Simulation summary

We ran r2SCAN on scheelite-type PbMoO4 and found that its direction-averaged lattice contribution to the thermal conductivity at 300 K is 1.306 W/m-K, its phonon thermal conductivity κ_ph in the plane normal to c at 300 K is 1.381 W/m-K, its phonon thermal conductivity along the c-axis at 300 K is 1.156 W/m-K and its isotopically pure lattice thermal conductivity κ_pure at 300 K, averaged over x, y and z is 1.310 W/m-K. As measured, it has a thermal conductivity of 1.5 W/(m K) (scheelite, single crystal, 298 K), a thermal conductivity of 1.5 W/(m K) (same along a and c) and a thermal conductivity of 1.5 W/(m K) (along c). When chalcopyrite ZnSiN2 (at 3 GPa) is calculated with PET-MAD-S 1.6+D3(BJ) (machine-learned potential), the direction-averaged lattice contribution to the thermal conductivity at 300 K is 59.32 W/m-K, the phonon thermal conductivity κ_ph in the plane normal to c at 300 K is 58.54 W/m-K, the phonon thermal conductivity along the c-axis at 300 K is 60.88 W/m-K and the isotopically pure lattice thermal conductivity κ_pure at 300 K, averaged over x, y and z is 63.56 W/m-K. When AlN (space group F-43m) is calculated with r2SCAN, the direction-averaged lattice contribution to the thermal conductivity at 300 K is 308.7 W/m-K and the isotopically pure lattice thermal conductivity κ_pure at 300 K, averaged over x, y and z is 309.2 W/m-K. Experimentally, AlN (wurtzite, P63mc) has a thermal conductivity of 2.85 W/(cm K) (300 K, highest measured value). We ran r2SCAN on Cd4Hg2SSe5 (space group P3m1) (remark: doubtful: two programs disagree under PBEsol) and found that its direction-averaged lattice contribution to the thermal conductivity at 300 K is 1.153 W/m-K, its phonon thermal conductivity κ_ph in the plane normal to c at 300 K is 1.384 W/m-K, its phonon thermal conductivity along the c-axis at 300 K is 0.692 W/m-K and its isotopically pure lattice thermal conductivity κ_pure at 300 K, averaged over x, y and z is 1.163 W/m-K. When Mg8Te7O (space group P3m1) is calculated with r2SCAN, the direction-averaged lattice contribution to the thermal conductivity at 300 K is 3.881 W/m-K, the phonon thermal conductivity κ_ph in the plane normal to c at 300 K is 3.811 W/m-K, the phonon thermal conductivity along the c-axis at 300 K is 4.021 W/m-K and the isotopically pure lattice thermal conductivity κ_pure at 300 K, averaged over x, y and z is 3.976 W/m-K. When ordered Sn0.25Si0.75 (space group P3m1) (-2% uniaxial strain along [0001]) is calculated with PET-OMat-S (machine-learned potential), the direction-averaged lattice contribution to the thermal conductivity at 300 K is 39.27 W/m-K, the phonon thermal conductivity κ_ph in the plane normal to c at 300 K is 45.58 W/m-K, the phonon thermal conductivity along the c-axis at 300 K is 26.66 W/m-K and the isotopically pure lattice thermal conductivity κ_pure at 300 K, averaged over x, y and z is 43.35 W/m-K. We ran r2SCAN on ordered Ge0.75Sn0.25 (space group P3m1) (remark: doubtful; metallic, and in good metals electrons carry most of the heat; the lattice part leaves out scattering by electrons, so may be too high) and found that its direction-averaged lattice contribution to the thermal conductivity at 300 K is 7.365 W/m-K and its phonon thermal conductivity κ_ph in the plane normal to c at 300 K is 9.160 W/m-K. We ran PET-OMAD-S (machine-learned potential) on ordered Ga0.625Al0.375Sb (space group R3m) and found that its direction-averaged lattice contribution to the thermal conductivity at 300 K is 22.34 W/m-K, its phonon thermal conductivity κ_ph in the plane normal to c at 300 K is 24.61 W/m-K, its phonon thermal conductivity along the c-axis at 300 K is 17.80 W/m-K and its isotopically pure lattice thermal conductivity κ_pure at 300 K, averaged over x, y and z is 22.72 W/m-K. When RuIn3 (space group P4_2/mnm) (+2.4% biaxial strain in the (110) plane) is calculated with PET-OMat-S (machine-learned potential), the direction-averaged lattice contribution to the thermal conductivity at 300 K is 2.672 W/m-K, the phonon thermal conductivity κ_ph in the plane normal to c at 300 K is 2.824 W/m-K, the phonon thermal conductivity along the c-axis at 300 K is 2.369 W/m-K and the isotopically pure lattice thermal conductivity κ_pure at 300 K, averaged over x, y and z is 2.680 W/m-K. Measurements on unstrained RuIn3 (P42/mnm) find a thermal conductivity of 2 W/(m K) (polycrystal, 290 K, steady state). Measurements on unstrained RuIn3 (P42/mnm) find a thermal conductivity of 5.5 W/(m K) (300 K, less the electrons' part, lattice part). We ran r2SCAN on TiGeO4 (space group Pmn2_1) (remark: doubtful: two programs disagree under PBEsol) and found that its direction-averaged lattice contribution to the thermal conductivity at 300 K is 12.73 W/m-K and its isotopically pure lattice thermal conductivity κ_pure at 300 K, averaged over x, y and z is 12.88 W/m-K. When AlBAs2 (space group R3m) is calculated with PET-MAD-S 1.6+D3(BJ) (machine-learned potential), the direction-averaged lattice contribution to the thermal conductivity at 300 K is 83.22 W/m-K, the phonon thermal conductivity κ_ph in the plane normal to c at 300 K is 81.56 W/m-K, the phonon thermal conductivity along the c-axis at 300 K is 86.53 W/m-K and the isotopically pure lattice thermal conductivity κ_pure at 300 K, averaged over x, y and z is 84.09 W/m-K. We ran PET-MAD-S 1.6+D3(BJ) (machine-learned potential) on 4H-SnS2 (space group P63mc) and found that its direction-averaged lattice contribution to the thermal conductivity at 300 K is 9.165 W/m-K, its phonon thermal conductivity κ_ph in the plane normal to c at 300 K is 13.09 W/m-K, its phonon thermal conductivity along the c-axis at 300 K is 1.320 W/m-K and its isotopically pure lattice thermal conductivity κ_pure at 300 K, averaged over x, y and z is 9.373 W/m-K. When SnS2 (P-3m1) is measured, the thermal conductivity is 3.45 W/(m K) (nanostructure, 16 nm, in the basal plane, 295 K, microfabricated thermoelectric measurement platform). We ran r2SCAN on Mg2HgZnS4 (space group P-4m2) (remark: doubtful: two programs disagree under PBEsol) and found that its direction-averaged lattice contribution to the thermal conductivity at 300 K is 3.171 W/m-K, its phonon thermal conductivity κ_ph in the plane normal to c at 300 K is 4.251 W/m-K, its phonon thermal conductivity along the c-axis at 300 K is 1.012 W/m-K and its isotopically pure lattice thermal conductivity κ_pure at 300 K, averaged over x, y and z is 3.277 W/m-K. We ran r2SCAN on ordered Mg0.6Zn0.4O (space group I4/mmm) (+1.8% shear strain between [001] and [100]) and found that its direction-averaged lattice contribution to the thermal conductivity at 300 K is 14.04 W/m-K, its phonon thermal conductivity κ_ph in the plane normal to c at 300 K is 15.31 W/m-K and its isotopically pure lattice thermal conductivity κ_pure at 300 K, averaged over x, y and z is 14.35 W/m-K. When GaN (space group P42/mnm) (at 4 GPa) is calculated with r2SCAN, the direction-averaged lattice contribution to the thermal conductivity at 300 K is 157.3 W/m-K, the phonon thermal conductivity κ_ph in the plane normal to c at 300 K is 142.4 W/m-K, the phonon thermal conductivity along the c-axis at 300 K is 187.1 W/m-K and the isotopically pure lattice thermal conductivity κ_pure at 300 K, averaged over x, y and z is 171.4 W/m-K. Measurements on GaN (P63mc) at ambient pressure find a thermal conductivity of 2 W/(cm K) (300 K) and a thermal conductivity of 200 W/(m K) (along c). Measurements on GaN (wurtzite, P63mc) at ambient pressure find a thermal conductivity of 215 W/(m K) (in the basal plane, low defect density, natural isotopes). We ran PET-OMAD-S (machine-learned potential) on CuPt-type In0.5Ga0.5As and found that its direction-averaged lattice contribution to the thermal conductivity at 300 K is 14.42 W/m-K, its phonon thermal conductivity κ_ph in the plane normal to c at 300 K is 14.82 W/m-K, its phonon thermal conductivity along the c-axis at 300 K is 13.60 W/m-K and its isotopically pure lattice thermal conductivity κ_pure at 300 K, averaged over x, y and z is 14.49 W/m-K. As measured, In0.5Ga0.5As (alloy, F-43m) has a thermal conductivity of 0.05 W/(cm K), or 5 W/(m K) (polycrystal, lattice part, minimum of the alloy series). We ran r2SCAN on HgZn3S3Se (space group R3m) (remark: doubtful) and found that its direction-averaged lattice contribution to the thermal conductivity at 300 K is 3.642 W/m-K, its phonon thermal conductivity κ_ph in the plane normal to c at 300 K is 3.487 W/m-K and its isotopically pure lattice thermal conductivity κ_pure at 300 K, averaged over x, y and z is 3.748 W/m-K. When ZnTe (space group F-43m) (at 6 GPa) is calculated with PET-OMat-S (machine-learned potential), the direction-averaged lattice contribution to the thermal conductivity at 300 K is 13.49 W/m-K and the isotopically pure lattice thermal conductivity κ_pure at 300 K, averaged over x, y and z is 14.12 W/m-K. When ZnTe (F-43m) at ambient pressure is measured, the thermal conductivity is 0.18 W/(cm K) (300 K, lattice part). When ordered Ga0.4Al0.6N (space group I4/mmm) is calculated with r2SCAN, the direction-averaged lattice contribution to the thermal conductivity at 300 K is 24.78 W/m-K, the phonon thermal conductivity κ_ph in the plane normal to c at 300 K is 26.91 W/m-K and the isotopically pure lattice thermal conductivity κ_pure at 300 K, averaged over x, y and z is 24.95 W/m-K. We ran PET-OMAD-S (machine-learned potential) on MgZn2O3 (space group Imm2) and found that its direction-averaged lattice contribution to the thermal conductivity at 300 K is 32.10 W/m-K and its isotopically pure lattice thermal conductivity κ_pure at 300 K, averaged over x, y and z is 34.57 W/m-K. We ran PET-MAD-S 1.6 (machine-learned potential) on InAlN2 (space group P3m1) and found that its direction-averaged lattice contribution to the thermal conductivity at 300 K is 96.25 W/m-K, its phonon thermal conductivity κ_ph in the plane normal to c at 300 K is 104.7 W/m-K, its phonon thermal conductivity along the c-axis at 300 K is 79.28 W/m-K and its isotopically pure lattice thermal conductivity κ_pure at 300 K, averaged over x, y and z is 97.42 W/m-K. We ran r2SCAN on NaZnP (space group P4/nmm) and found that its direction-averaged lattice contribution to the thermal conductivity at 300 K is 3.009 W/m-K, its phonon thermal conductivity κ_ph in the plane normal to c at 300 K is 3.465 W/m-K, its phonon thermal conductivity along the c-axis at 300 K is 2.097 W/m-K and its isotopically pure lattice thermal conductivity κ_pure at 300 K, averaged over x, y and z is 3.038 W/m-K. When Mg2Hg3Zn3Se8 (space group P3m1) is calculated with r2SCAN (remark: doubtful), the direction-averaged lattice contribution to the thermal conductivity at 300 K is 1.122 W/m-K, the phonon thermal conductivity along the c-axis at 300 K is 0.240 W/m-K and the isotopically pure lattice thermal conductivity κ_pure at 300 K, averaged over x, y and z is 1.149 W/m-K. We ran PET-MAD-S 1.6 (machine-learned potential) on ordered Mg0.75Cd0.25Te (space group P-43m) (-0.5% uniaxial strain along [111]) and found that its direction-averaged lattice contribution to the thermal conductivity at 300 K is 7.008 W/m-K, its phonon thermal conductivity κ_ph in the plane normal to c at 300 K is 7.057 W/m-K, its phonon thermal conductivity along the c-axis at 300 K is 6.910 W/m-K and its isotopically pure lattice thermal conductivity κ_pure at 300 K, averaged over x, y and z is 7.206 W/m-K. We ran PBEsol on CaCdO2 (space group R-3m) (remark: doubtful) and found that its direction-averaged lattice contribution to the thermal conductivity at 300 K is 7.861 W/m-K, its phonon thermal conductivity along the c-axis at 300 K is 6.171 W/m-K and its isotopically pure lattice thermal conductivity κ_pure at 300 K, averaged over x, y and z is 7.998 W/m-K. When HT-LiCoO2 (+2.4% uniaxial strain along [1-100]) is calculated with PET-MAD-S 1.6+D3(BJ) (machine-learned potential), the direction-averaged lattice contribution to the thermal conductivity at 300 K is 23.89 W/m-K, the phonon thermal conductivity κ_ph in the plane normal to c at 300 K is 32.30 W/m-K, the phonon thermal conductivity along the c-axis at 300 K is 7.091 W/m-K and the isotopically pure lattice thermal conductivity κ_pure at 300 K, averaged over x, y and z is 24.35 W/m-K. Measurements on unstrained LiCoO2 (R-3m) find a thermal conductivity of 4 W/(m K) (polycrystal, 280 K, steady-state). We ran PET-OMat-S (machine-learned potential) on LiAlO2 (space group I41/amd) and found that its direction-averaged lattice contribution to the thermal conductivity at 300 K is 19.18 W/m-K, its phonon thermal conductivity κ_ph in the plane normal to c at 300 K is 19.72 W/m-K, its phonon thermal conductivity along the c-axis at 300 K is 18.12 W/m-K and its isotopically pure lattice thermal conductivity κ_pure at 300 K, averaged over x, y and z is 19.32 W/m-K. In experiments on LiAlO2 (P41212), the thermal conductivity is 13.5 W/(m K) (300 K, experimental value quoted from Ortiz et al.). When SrMg2AsP (space group P3m1) (1 + 1 superlattice) is calculated with PET-MAD-S 1.6 (machine-learned potential), the direction-averaged lattice contribution to the thermal conductivity at 300 K is 6.080 W/m-K, the phonon thermal conductivity κ_ph in the plane normal to c at 300 K is 6.741 W/m-K, the phonon thermal conductivity along the c-axis at 300 K is 4.758 W/m-K and the isotopically pure lattice thermal conductivity κ_pure at 300 K, averaged over x, y and z is 6.154 W/m-K. When GaAl3P2As2 (space group Amm2) is calculated with PET-OMat-S (machine-learned potential), the direction-averaged lattice contribution to the thermal conductivity at 300 K is 34.86 W/m-K and the isotopically pure lattice thermal conductivity κ_pure at 300 K, averaged over x, y and z is 35.41 W/m-K. We ran PET-MAD-S 1.6 (machine-learned potential) on NiAs-type BaO (space group P63/mmc) (started as P63/mmc) and found that its direction-averaged lattice contribution to the thermal conductivity at 300 K is 3.666 W/m-K, its phonon thermal conductivity κ_ph in the plane normal to c at 300 K is 3.449 W/m-K, its phonon thermal conductivity along the c-axis at 300 K is 4.100 W/m-K and its isotopically pure lattice thermal conductivity κ_pure at 300 K, averaged over x, y and z is 3.671 W/m-K. Experiment gives BaO (Fm-3m) a thermal conductivity of 3 W/(m K) (ceramic, 298 K) and a thermal conductivity of 2.3 W/(m K) (300 K). When LiVOsPb (space group F-43m) is calculated with PBEsol (remark: doubtful: two programs disagree under PBEsol), the direction-averaged lattice contribution to the thermal conductivity at 300 K is 3.242 W/m-K and the isotopically pure lattice thermal conductivity κ_pure at 300 K, averaged over x, y and z is 3.251 W/m-K. We ran PET-OMAD-S+D3(BJ) (machine-learned potential) on Al2B3N5 (space group Imm2) (-2% biaxial strain in the (001) plane) and found that its direction-averaged lattice contribution to the thermal conductivity at 300 K is 130.5 W/m-K and its isotopically pure lattice thermal conductivity κ_pure at 300 K, averaged over x, y and z is 135.6 W/m-K.